Within PBEsol, Ti₂ZrPb₃O₉ [Pmm2] is found to have a calculated direct band gap of 2.293 eV.
strontium zirconium oxide (SrZrO₃) [P4mm] was studied in HSE06, where its calculated direct band gap equals 5.374 eV.
Mo₂W₂SSe₇ [P3m1] (-0.8% isotropic strain within the (0001) plane) was studied in optB88-vdW, where its calculated direct band gap equals 0.863 eV.
Within LDA, SnSi₃Ge₄ [Pmm2] is found to have a calculated direct band gap of 0.277 eV.
Within LDA, rock-salt boron nitride is found to have a calculated direct band gap of 5.764 eV. Experimentally, BN (hexagonal (layered), P63/mmc) has a smallest direct gap of 6.42 eV (film, 300 K, photocurrent excitation spectroscopy).
Within PBE, a two-dimensional structure of MoSeTe (remark: doubtful: the gap is so narrow that the bands may be crossed or inverted) is found to have a calculated direct band gap of 0.257 eV.
CaPdF6 [R-3] was studied in RPBE, where its calculated direct band gap equals 1.899 eV.
WMoO4 [Cm] (at 3 GPa) was studied in r²SCAN, where its calculated direct band gap equals 1.485 eV.
Al₂In₄P₃As₃ [P3m1] was studied in PBEsol0, where its calculated direct band gap equals 1.758 eV.
ZnCd₄MgTe₆ [Cm] (+0.5% isotropic strain within the (001) plane) was studied in PBE, where its calculated direct band gap equals 0.838 eV.
Within r²SCAN, LaNaGe₂O₆ [I4̄2m] is found to have a calculated direct band gap of 1.898 eV.
SrFe2HfO6 [R3] (+3% biaxial strain in the (0001) plane) was studied in r2SCANh, where its calculated direct band gap equals 3.163 eV and its max. atomic spin moment ms equals 4.101 μB.
Within PBE, Ba₃AsPO₈ [R3m] (uniaxially strained by +3% along [0001]) is found to have a calculated direct band gap of 4.231 eV.
Within revTPSS, wurtzite gallium(III) phosphide (pressure: 1.5 GPa) is found to have a calculated direct band gap of 1.514 eV. Measurements on GaP (P63mc) find a band gap of 2.19 eV (nanostructure, film, 10 K, photoluminescence excitation).
PtCdH₆ [R3̄m] was studied in HSE06@PBE, where its calculated direct band gap equals 4.301 eV.
HfZr₄O₁₀ [Immm] was studied in HSE06, where its calculated direct band gap equals 5.136 eV.